With r2SCAN+rVV10, we obtain for C9H20N2O4 (Cmc21) an electrons per atom (filled shells, N 2p) of 2.7 and a band centre from the valence band top (filled shells, N 2p) of -7.08 eV.
With r2SCAN+rVV10, we obtain for C21H21OP (R3) a volume of 9.4 Å³/atom. Measurements on C21H21OP (R3) find a volume of 9.99 Å³/atom (293 K, diffraction).
Calculations on Al2AuCaZn (I4mm) with r2SCAN yield a states at Fermi level with spin-orbit coupling of 0.37 per eV per atom.
Calculations on NS2Ti6 (C2/m) with r2SCAN yield a permittivity at 633 nm (ε1) of -0.96 and a permittivity at 633 nm (ε2) of 23.
With r2SCAN, we obtain for AuSe3Y4 (Cmmm) a unscreened plasma energy of free electrons of 2.97 eV, a least unscreened plasma energy over polarisations of 2.60 eV, a lowest plasmon of 12.51 eV, a sunlight absorbed by an opaque piece of 54 %, a daylight through a 10 nm film of 47 % and a width of hyperbolic range of 0.00 eV.
Calculations on O6ScSr2Zr (C2/m) with r2SCAN yield a density of 4.89 g/cm³.
Calculations on CuGa2Ti2 (P4/mbm) with r2SCAN yield an elastic constant (C11) of 216 GPa, an elastic constant (C12) of 96.3 GPa, an elastic constant (C13) of 87.0 GPa, an elastic constant (C33) of 206 GPa, an elastic constant (C44) of 114 GPa and an elastic constant (C66) of 93.4 GPa.
With r2SCAN, we obtain for Ba2CuO6W (I4/mmm) a largest spin moment within a sphere of 0.68 μB.
With r2SCAN, we obtain for HP-Bi2O3 (P31c) an electrons per atom (filled shells, Bi 6s) of 1.7, a band centre from the valence band top (filled shells, Bi 6s) of -8.31 eV, an electrons per atom (filled shells, Bi 6p) of 1.4, a band centre from the valence band top (filled shells, Bi 6p) of -3.45 eV, an electrons per atom (filled shells, O 2p) of 5.0 and a band centre from the valence band top (filled shells, O 2p) of -2.39 eV.
Calculations on CdCsSe3Y (Cmcm) with r2SCAN+rVV10 shifted to the HSE06 gap yield a refractive index at long wavelengths of 2.31, an electronic permittivity of 5.32, a refractive index at 589 nm of 2.45, a birefringence at long wavelengths of 0.122, a birefringence at 589 nm of 0.159 and a Abbe number of 12.
Calculations on RbKEu2Bi2 (P4mm) with r2SCAN+rVV10 shifted to the HSE06 gap yield a refractive index at 589 nm (across c) of 2.62 and a refractive index at 589 nm (along c) of 2.63.
Calculations on BaCu9Si4 (I4/mcm) with r2SCAN yield a colour CIELAB (L*) of 80, a colour CIELAB (a*) of -3, a colour CIELAB (b*) of 3 and a colour CIELAB (C*) of 4.
With r2SCAN + SOC, we obtain for BaCaCl6K2 (P2_1/c) a valence spin splitting of 0.00 meV, a valence spin splitting coefficient α of 0.00 eV Å, a conduction spin splitting of 0.00 meV and a conduction spin splitting coefficient α of 0.00 eV Å.
Calculations on Ca2IrK3O6 (C2/m) with HSE06 yield a calculated band gap of 1.72 eV.
Calculations on GaLiO4Si (Pna2_1) with r2SCAN yield an electron effective mass of 0.49 m_e.
With r2SCAN, we obtain for Bi2Hf2IrRh (Pm) a volume of 21.8 Å³/atom.